compound & symmetry & case & experimental value & method & remark & result \\
\hline
CaO$_6$Re$_2$ & P2$_1$/c & - & - & DFT (r2SCAN) & - & volume per atom 11.9 A^3/atom \\
Au$_3$Cs$_3$Sb$_2$ & Cmce & - & - & DFT (r2SCAN) & - & formation energy per atom -0.59 eV/atom \\
LiYP2Se6 & P-31c & - & - & HSEsol & - & formation energy per atom -0.87 eV/atom \\
sodium cyanate (NaOCN) & Fdd2 & - & - & DFT-PBE & - & incompressibility 13 GPa \\
Rb2MgCl4 & I4/mmm & - & - & hybrid DFT (HSE06) & - & theoretical band gap 6.37 eV \\
Ru$_2$Se$_3$Te & R$\bar{3}$ & - & - & DFT (r2SCAN) & - & ρ 8.25 g/cm3; E$_{coh}$ per atom 4.16 eV/atom \\
B$_2$P$_2$Si & R3m & treated as non-magnetic & - & DFT (r2SCAN) & - & shear modulus μ 95 GPa; Young modulus 234 GPa \\
Ag$_2$Fe$_2$Se$_3$Te & C2 & - & - & DFT (r2SCAN) & - & volume per atom 25.3 A^3/atom \\
Fe$_2$O$_4$Sr & Cmc2$_1$ & - & - & DFT (r2SCAN) & - & largest atom-resolved magnetic moment 3.48 Bohr magnetons; μ$_{0M}$ 0.00 T; energy advantage of parallel spin alignment over the best alternative arrangement -446 meV per magnetic atom \\
KTlTe2 & I4/mcm & - & - & hybrid DFT (HSE06) & - & theoretical smallest valence-to-conduction band separation at the same k-point 0.96 eV \\
PRbRu & P4/nmm & - & - & rev-vdW-DF2 & - & ρ 4.14 g/cm3; formation energy ΔE$_{cp}$ relative to the most competing phases -30 meV per atom; N(E$_F$) 0.47 per eV per atom \\
AlB$_2$Be$_2$ & P6$_3$/mmc & - & - & DFT (r2SCAN) & - & net spin moment 0.00 μB per atom \\
PdSeTa$_5$W$_3$ & P4/nmm & - & - & DFT-PBE & - & volume per atom 17.8 A^3/atom \\
MnO$_4$Ta & I4$_1$md & transition: Curie & - & r²SCAN fit to orders, mean field & - & mean-field Curie temperature from energy mapping 238 K \\
caesium tin bromide (CsSnBr$_3$) & P2$_1$2$_1$2$_1$ & treated as non-magnetic & - & HSEsol & - & theoretical smallest valence-to-conduction band separation at the same k-point 1.95 eV; ρ 4.22 g/cm3 \\
MgOsSnZr & F$\bar{4}$3m & - & - & DFT (r2SCAN) & - & net spin moment 0.00 μB per atom \\
CaLa2MgAl2 & C2/m & - & - & DFT (r2SCAN) & - & net spin moment 0.00 μB per atom \\
Br$_4$Li$_2$V & Cmmm & - & - & PBEsol+DMFT at 600 K & - & magnetic-ion contribution to the states at the poorer edge of that gap 84 % \\
Ca$_3$Mg$_3$Sb$_4$ & R3m & - & - & DFT (r2SCAN) & - & formation energy per atom -0.92 eV/atom \\
F$_6$FeSi & P$\bar{1}$ & - & - & r²SCAN+U & the magnetic order is undecided & largest atom-resolved magnetic moment 3.52 Bohr magnetons; μ$_{0M}$ 0.00 T; energy advantage of parallel spin alignment over the best alternative arrangement 0.0 meV per magnetic atom \\
PdS$_6$Ta$_2$ & C2/m & - & - & rev-vdW-DF2 & - & formation energy per atom -0.92 eV/atom \\
metaboric acid (HBO$_2$) & Pna2$_1$ & - & HBO2 (P21/c): volume 8.79 Å³/atom (183 K, diffraction) & r²SCAN+rVV10 & - & volume per atom 6.7 A^3/atom \\
Fe$_2$La$_2$O$_7$Sr & I4mm & - & - & a test of r²SCAN+U's magnetic order (no splitting calculated) & - & average altermagnetic splitting ⟨ΔE⟩ from HSE06 0.000 eV \\
KFe$_3$O$_6$·2H$_2$O & P1 & - & - & r²SCAN+U & - & formation energy per atom -1.34 eV/atom \\